Simulation summary

intermetallic TiTa2Ru (#139)
functional: AM05
average DOS within approximately ±0.2 eV of the Fermi level: 0.681 states/eV per atom

copper phosphide Cu2P (#225)
functional: SG4
formation energy from the elements: -0.12 eV atom⁻¹

CaMnTe2O8 (C2/m)
functional: r2SCAN
formation energy from the elements: -1.52 eV atom⁻¹

intermetallic CoAgSn4 (#123)
functional: HSE06
B0: 68 GPa

gamma′-Co3Ti, +1.2% biaxial strain in the (110) plane
functional: r2SCAN
remark: doubtful; without LO-TO splitting
ω_max(Γ): 295 1/cm

SeO2 (P42/mbc), -3% biaxial strain in the (001) plane, other dimensions held
functional: HSE06+D3(BJ)
theoretical smallest direct gap: 5.351 eV
total energy per atom referenced to zero strain: 5.818 meV/atom
⟨σ∥⟩ (tension positive): -2.421 GPa

CaCdO2 (R-3m)
functional: r2SCAN
θD^el: 454.2 K

Si4C3Ge (I-42m), +0.8% uniaxial strain along [001]
functional: PBEsol
atomic volume: 12.5 Å³ per atom

Hg2Br3I (Pmm2)
functional: rVV10
atomic volume: 35.2 Å³ per atom

γ-silicon nitride (#227), +1.6% uniaxial strain along [001]
functional: HSE06
theoretical band gap: 4.62 eV
experiment: unstrained Si3N4 (cubic spinel, Fd-3m): band gap 4.8 eV (powder, soft X-ray absorption and emission spectroscopy)

AlB (R-3m)
functional: BEEF-vdW
atomic volume: 10.7 Å³ per atom

BiLaO2Te (#107), on the lattice of LaYO2Te
functional: HSE06
theoretical band gap: 1.57 eV

10H-silicon carbide (#156), at 4 GPa
functional: HSE06
theoretical smallest direct gap: 4.162 eV
experiment: SiC (3C, F-43m) at ambient pressure: smallest direct gap 6.0 eV (298 K)

TaAl (Cmmm)
functional: PBEsol
average DOS within approximately ±0.2 eV of the Fermi level: 0.362 states/eV per atom
mean carrier speed at the Fermi energy: 5.665 10⁵ m/s
intraband plasma frequency ωp (isotropic average): 5.144 eV
bulk resistivity × MFP, directional mean: 13.60 10⁻¹⁶ Ω m²

nickel zinc silicide NiZnSi (#74), on the lattice of NiZnGa
functional: r2SCAN
net spin moment: 0.00 μB per atom

SnBr2 (stannous bromide) (#12), at 2 GPa
functional: r2SCAN+rVV10
softest optical mode frequency at q = 0 (negative if unstable): 24.01 1/cm